First-principles data

r2SCAN+U gives the (10-11) surface of Sr3NiPtO6 in R-3c (ending in Sr over O, from the bulk band edges) an ionisation energy of 3.85 eV.
HSE predicts that Cs₂Mn₃Te₄(001) in Ibam (outermost layer half a layer of Cs, subsurface 2 Te, from the bulk band edges) has an ionisation energy of 2.91 eV.
HSE gives the (100) surface of Cs3AlTe3 in P21/c (ending in Cs over CsTe, from the bulk band edges) an ionisation energy of 4.04 eV.
r²SCAN predicts that CdCl₄Na₂(110) in Pbam (outermost layer Na, subsurface Cl, from the bulk band edges) has an ionisation energy of 7.09 eV.
HSE predicts that the (10-11) surface of Ba3CaPdO6 in R-3c (ending in O over BaCa, from the bulk band edges) has an ionisation energy of 4.39 eV.
r2SCAN+rVV10 predicts that Ba₄OP₂(110) in Cmce (outermost layer Ba, subsurface Ba and P, from the bulk band edges) has an ionisation energy of 2.47 eV.
As measured, Sb2Se3 (orthorhombic, Pbnm setting, Pnma) has an ionisation energy of 5.13 eV ((100) face, XPS valence band edge and secondary electron cut-off). HSE gives the (101) surface of orthorhombic Sb2Se3 in Pnma (ending in Se over Se, from the bulk band edges) an ionisation energy of 5.94 eV.
HSE predicts that C₁₂H₁₀MgO₅S(010) in C2/c (outermost layer S, subsurface 2 O, from the bulk band edges) has an ionisation energy of 6.19 eV.
HSE predicts that B₉MgN(011̄2) in R3̄m (outermost layer Mg (out of MgN), subsurface N (out of MgN) and B, from the bulk band edges) has an ionisation energy of 5.14 eV.
r2SCAN+rVV10 predicts that As₄Cd₂SiSn(101) in I4̄ (outermost layer As, subsurface Cd, from the bulk band edges) has an ionisation energy of 5.12 eV.
r2SCAN+rVV10 gives the (121) surface of C4H14MnN8O6 in P-1 (ending in H over H, O, H and CHNO2, from the bulk band edges) an ionisation energy of 4.26 eV.
HSE predicts that As₂Ba₂Mn₂O(201̄) in C2/m (outermost layer As, subsurface Mn, from the bulk band edges) has an ionisation energy of 4.71 eV.
HSE predicts that BiHfO₆Sb(0001) in P3̄1c (outermost layer half a layer of Bi, subsurface 3 O, from the bulk band edges) has an ionisation energy of 5.92 eV.
r2SCAN+rVV10 gives C₆H₁₈MnN₄Se₃Sn(001) in P1̄ (outermost layer H, subsurface 2 H, from the bulk band edges) an ionisation energy of 3.75 eV.
r²SCAN predicts that the (101) surface of LaCuOS in P4/nmm (ending in S over CuO, from the bulk band edges) has an ionisation energy of 4.46 eV.
HSE predicts that HfS₂(0001) in R3̄m (outermost layer S, subsurface Hf, S and S, from the bulk band edges) has an ionisation energy of 6.88 eV.
HSE predicts that the (110) surface of HfGe2O6 in C2/c (ending in O over O and Hf, from the bulk band edges) has an ionisation energy of 8.44 eV.
HSE gives CuLa₂S₄(111̄) in P2₁/c (outermost layer S, subsurface Cu (out of CuS), S (out of CuS), S, La, S, La and S, from the bulk band edges) an ionisation energy of 5.42 eV.
HSE predicts that AlBi₂BrCl₄Se₂(001) in P1̄ (outermost layer half a layer of Cl, subsurface Al, 2 Cl, half a layer of Cl and Se, from the bulk band edges) has an ionisation energy of 8.05 eV.
HSE gives B8 MgTe(101̄2) (outermost layer Te, subsurface 2 Mg, from the bulk band edges) an ionisation energy of 5.28 eV.
r²SCAN gives BeS₂Zn(110) in Pna2₁ (outermost layer ZnS, subsurface ZnS, from the bulk band edges) an ionisation energy of 6.36 eV.
r2SCAN+rVV10 predicts that ordered InAs₀.₂₅P₀.₇₅(100) in Amm2 (outermost layer In₂P₂, subsurface In₂AsP, from the bulk band edges) has an ionisation energy of 5.28 eV.
r2SCAN+U gives Ba₆Ni₅O₁₅(101̄1) in R32 (outermost layer O, subsurface BaNi, from the bulk band edges) an ionisation energy of 4.26 eV.
r2SCAN+rVV10 predicts that K₃S₁₁Ta₂(001) in C2/c (outermost layer KS (out of KS₂), subsurface S (out of KS₂), K, 2 S, KS, Ta₂S₂, 2 S, 4 S, 2 S, Ta₂S₂, KS, 2 S, K, KS₂, KS₂ and K, from the bulk band edges) has an ionisation energy of 4.97 eV.